DFT results

[DFT (r2SCAN)] ErPtZn (Pnma): bare intraband plasma frequency ħω_p = 4.22 eV, minimum unscreened plasma energy over polarizations = 3.03 eV, lowest plasmon excitation energy = 14.09 eV, −ε′/ε″ (633 nm) = 0.41, α_s (opaque sample) = 39 %, visible light transmittance of a 10 nm film = 32 %
[DFT (r2SCAN)] LaMgCu2Si2 (P-3m1): bare intraband plasma frequency ħω_p = 4.37 eV, lowest plasmon excitation energy = 14.47 eV, α_s (opaque sample) = 48 %, visible light transmittance of a 10 nm film = 29 %, width of the photon-energy range with hyperbolic dispersion = 0.00 eV, mean imaginary part of the interband dielectric function from 800 to 2500 nm = 23
[DFT (r2SCAN)] HfTaC2 (P4/mmm): bare intraband plasma frequency ħω_p = 6.72 eV, minimum unscreened plasma energy over polarizations = 6.58 eV, lowest plasmon excitation energy = 22.47 eV, α_s (opaque sample) = 44 %, visible light transmittance of a 10 nm film = 57 %, width of the photon-energy range with hyperbolic dispersion = 0.00 eV
[r2SCAN+rVV10] PtBi2Te (Pnma): bare intraband plasma frequency ħω_p = 3.09 eV, minimum unscreened plasma energy over polarizations = 2.77 eV, lowest plasmon excitation energy = 16.35 eV, −ε′/ε″ (633 nm) = 0.17, α_s (opaque sample) = 37 %, visible light transmittance of a 10 nm film = 17 %
[DFT (r2SCAN)] Ba3Zn2In (P4/mmm): bare intraband plasma frequency ħω_p = 4.15 eV, minimum unscreened plasma energy over polarizations = 3.83 eV, lowest plasmon excitation energy = 8.58 eV, −ε′/ε″ (633 nm) = 0.52, α_s (opaque sample) = 36 %, visible light transmittance of a 10 nm film = 35 %
[DFT (r2SCAN)] Ce2MgNi2 (P4/mbm): bare intraband plasma frequency ħω_p = 2.68 eV, lowest plasmon excitation energy = 12.77 eV, −ε′/ε″ (633 nm) = 0.03, α_s (opaque sample) = 40 %, visible light transmittance of a 10 nm film = 23 %, width of the photon-energy range with hyperbolic dispersion = 0.00 eV
[DFT (r2SCAN)] La3MgCo (C2/m): bare intraband plasma frequency ħω_p = 2.15 eV, minimum unscreened plasma energy over polarizations = 2.07 eV, lowest plasmon excitation energy = 10.26 eV, −ε′/ε″ (633 nm) = 0.25, α_s (opaque sample) = 37 %, visible light transmittance of a 10 nm film = 22 %
[DFT (r2SCAN)] Ca3Ag2 (Immm): bare intraband plasma frequency ħω_p = 4.76 eV, minimum unscreened plasma energy over polarizations = 3.45 eV, lowest plasmon excitation energy = 4.06 eV, width of the transparency window above the plasmon = 0.00 eV, −ε′/ε″ (633 nm) = 1.8, α_s (opaque sample) = 25 %
[DFT (r2SCAN)] LaMgPdZn2 (Imm2): bare intraband plasma frequency ħω_p = 5.27 eV, minimum unscreened plasma energy over polarizations = 4.88 eV, lowest plasmon excitation energy = 11.53 eV, −ε′/ε″ (633 nm) = 0.50, α_s (opaque sample) = 31 %, visible light transmittance of a 10 nm film = 30 %
[DFT (r2SCAN)] LaAgAl (Imm2): bare intraband plasma frequency ħω_p = 2.66 eV, minimum unscreened plasma energy over polarizations = 2.49 eV, lowest plasmon excitation energy = 11.80 eV, −ε′/ε″ (633 nm) = 0.19, α_s (opaque sample) = 42 %, visible light transmittance of a 10 nm film = 25 %
[DFT (r2SCAN)] Ta4Nb4Mo3 (C2/m): bare intraband plasma frequency ħω_p = 5.89 eV, minimum unscreened plasma energy over polarizations = 5.65 eV, lowest plasmon excitation energy = 14.23 eV, −ε′/ε″ (633 nm) = 0.12, α_s (opaque sample) = 32 %, visible light transmittance of a 10 nm film = 19 %
[DFT (r2SCAN)] ThIr2Ge2 (P4/nmm): bare intraband plasma frequency ħω_p = 3.53 eV, minimum unscreened plasma energy over polarizations = 1.86 eV, lowest plasmon excitation energy = 17.75 eV, α_s (opaque sample) = 49 %, visible light transmittance of a 10 nm film = 28 %, width of the photon-energy range with hyperbolic dispersion = 0.00 eV
[DFT (r2SCAN)] Ba2Ru2P2N (C2/m): bare intraband plasma frequency ħω_p = 2.76 eV, minimum unscreened plasma energy over polarizations = 1.68 eV, lowest plasmon excitation energy = 12.76 eV, α_s (opaque sample) = 53 %, visible light transmittance of a 10 nm film = 40 %, width of the photon-energy range with hyperbolic dispersion = 0.00 eV
[DFT (r2SCAN)] MgTiAuZn (F-43m): bare intraband plasma frequency ħω_p = 4.16 eV, lowest plasmon excitation energy = 12.88 eV, −ε′/ε″ (633 nm) = 0.11, α_s (opaque sample) = 46 %, visible light transmittance of a 10 nm film = 34 %, mean imaginary part of the interband dielectric function from 800 to 2500 nm = 31
[DFT (r2SCAN)] TaZn3 (Pm-3m): bare intraband plasma frequency ħω_p = 4.84 eV, lowest plasmon excitation energy = 15.50 eV, α_s (opaque sample) = 51 %, visible light transmittance of a 10 nm film = 36 %, mean imaginary part of the interband dielectric function from 800 to 2500 nm = 18
[DFT (r2SCAN)] BaCu3Ga2 (Cmcm): bare intraband plasma frequency ħω_p = 3.35 eV, minimum unscreened plasma energy over polarizations = 2.81 eV, lowest plasmon excitation energy = 11.54 eV, −ε′/ε″ (633 nm) = 0.25, α_s (opaque sample) = 41 %, visible light transmittance of a 10 nm film = 29 %
[DFT (r2SCAN)] Pt9InSn2 (P4/mmm): bare intraband plasma frequency ħω_p = 2.47 eV, lowest plasmon excitation energy = 19.86 eV, α_s (opaque sample) = 40 %, visible light transmittance of a 10 nm film = 10 %, width of the photon-energy range with hyperbolic dispersion = 0.00 eV, mean imaginary part of the interband dielectric function from 800 to 2500 nm = 27
[DFT (r2SCAN)] BaMg2Ga3 (Cmcm): bare intraband plasma frequency ħω_p = 3.21 eV, minimum unscreened plasma energy over polarizations = 2.68 eV, lowest plasmon excitation energy = 11.69 eV, −ε′/ε″ (633 nm) = 0.01, α_s (opaque sample) = 40 %, visible light transmittance of a 10 nm film = 16 %
[DFT (r2SCAN)] Ba2PtAu3In4 (P-4m2): bare intraband plasma frequency ħω_p = 4.44 eV, minimum unscreened plasma energy over polarizations = 3.53 eV, lowest plasmon excitation energy = 9.96 eV, −ε′/ε″ (633 nm) = 0.86, α_s (opaque sample) = 34 %, visible light transmittance of a 10 nm film = 34 %
[DFT (r2SCAN)] CaNi2As2 (P-3m1): bare intraband plasma frequency ħω_p = 4.78 eV, minimum unscreened plasma energy over polarizations = 3.45 eV, lowest plasmon excitation energy = 16.40 eV, −ε′/ε″ (633 nm) = 0.65, α_s (opaque sample) = 44 %, visible light transmittance of a 10 nm film = 50 % [experiment: CaNi2As2 (I4/mmm): plasma energy 4.34 eV (single crystal, in the basal plane, 300 K, ab-plane reflectance)]
[DFT (r2SCAN)] Tl2F5 (C2/c): bare intraband plasma frequency ħω_p = 3.09 eV, minimum unscreened plasma energy over polarizations = 2.88 eV, lowest plasmon excitation energy = 1.98 eV, width of the transparency window above the plasmon = 2.50 eV, α_s (opaque sample) = 53 %, visible light transmittance of a 10 nm film = 98 %
[DFT (r2SCAN)] CeCu2Si2 (I4/mmm): bare intraband plasma frequency ħω_p = 2.65 eV, minimum unscreened plasma energy over polarizations = 2.38 eV, lowest plasmon excitation energy = 15.52 eV, α_s (opaque sample) = 46 %, visible light transmittance of a 10 nm film = 24 %, width of the photon-energy range with hyperbolic dispersion = 0.00 eV
[DFT (r2SCAN)] TaMnNi2 (P4/mmm): bare intraband plasma frequency ħω_p = 4.31 eV, lowest plasmon excitation energy = 16.54 eV, α_s (opaque sample) = 41 %, visible light transmittance of a 10 nm film = 13 %, width of the photon-energy range with hyperbolic dispersion = 0.00 eV, mean imaginary part of the interband dielectric function from 800 to 2500 nm = 31
[DFT (r2SCAN)] Zr5ZnAs3 (P63/mcm): bare intraband plasma frequency ħω_p = 2.82 eV, minimum unscreened plasma energy over polarizations = 2.61 eV, lowest plasmon excitation energy = 18.18 eV, −ε′/ε″ (633 nm) = 0.06, α_s (opaque sample) = 43 %, visible light transmittance of a 10 nm film = 24 %
[DFT (r2SCAN)] SrNi3In2 (P6/mmm): bare intraband plasma frequency ħω_p = 4.23 eV, minimum unscreened plasma energy over polarizations = 2.35 eV, lowest plasmon excitation energy = 6.91 eV, −ε′/ε″ (633 nm) = 0.66, α_s (opaque sample) = 40 %, visible light transmittance of a 10 nm film = 50 %
[DFT (r2SCAN)] BaPtGe3 (I4mm): bare intraband plasma frequency ħω_p = 4.66 eV, minimum unscreened plasma energy over polarizations = 3.99 eV, lowest plasmon excitation energy = 12.95 eV, α_s (opaque sample) = 43 %, visible light transmittance of a 10 nm film = 26 %, width of the photon-energy range with hyperbolic dispersion = 0.00 eV
[DFT (r2SCAN)] SrPd5Si3 (Cmcm): bare intraband plasma frequency ħω_p = 3.46 eV, minimum unscreened plasma energy over polarizations = 3.10 eV, lowest plasmon excitation energy = 14.95 eV, −ε′/ε″ (633 nm) = 0.39, α_s (opaque sample) = 41 %, visible light transmittance of a 10 nm film = 30 %
[DFT (r2SCAN)] Mg3Cu4Al2 (C2/m): bare intraband plasma frequency ħω_p = 6.03 eV, minimum unscreened plasma energy over polarizations = 4.83 eV, lowest plasmon excitation energy = 13.46 eV, −ε′/ε″ (633 nm) = 1.6, α_s (opaque sample) = 26 %, visible light transmittance of a 10 nm film = 35 %
[DFT (r2SCAN)] Heusler PrAu2In: bare intraband plasma frequency ħω_p = 5.68 eV, lowest plasmon excitation energy = 11.98 eV, −ε′/ε″ (633 nm) = 1.4, α_s (opaque sample) = 31 %, visible light transmittance of a 10 nm film = 41 %, mean imaginary part of the interband dielectric function from 800 to 2500 nm = 48
[DFT (r2SCAN)] MgNiPdSn (F-43m): bare intraband plasma frequency ħω_p = 6.88 eV, lowest plasmon excitation energy = 14.59 eV, α_s (opaque sample) = 38 %, visible light transmittance of a 10 nm film = 39 %, mean imaginary part of the interband dielectric function from 800 to 2500 nm = 4.1
[DFT (r2SCAN)] Sr2Ag3Sn (Cm): bare intraband plasma frequency ħω_p = 2.63 eV, minimum unscreened plasma energy over polarizations = 1.89 eV, lowest plasmon excitation energy = 8.95 eV, −ε′/ε″ (633 nm) = 0.01, α_s (opaque sample) = 43 %, visible light transmittance of a 10 nm film = 25 %
[DFT (r2SCAN)] La3Rh4Ge4 (I-43m): bare intraband plasma frequency ħω_p = 1.91 eV, lowest plasmon excitation energy = 13.75 eV, α_s (opaque sample) = 48 %, visible light transmittance of a 10 nm film = 24 %, mean imaginary part of the interband dielectric function from 800 to 2500 nm = 28